Computed values

crystal; symmetry; system; observed; functional; remark; result
hexagonal GaHf4N2Sn; P-6m2; -; -; r2SCAN+SOC; -; density of states within about 0.2 eV of the Fermi energy 0.378 states/eV per atom
tetragonal CuO2Sr; -; uniaxial strain ε = +2.25% along [100]; unstrained CuO2Sr (Cmcm): highest zone-centre phonon 580 cm⁻¹ (single crystal, polarized far-infrared reflectivity fit); HSE06 hybrid DFT; without LO-TO splitting; highest-frequency Γ mode without LO–TO splitting 541 cm^-1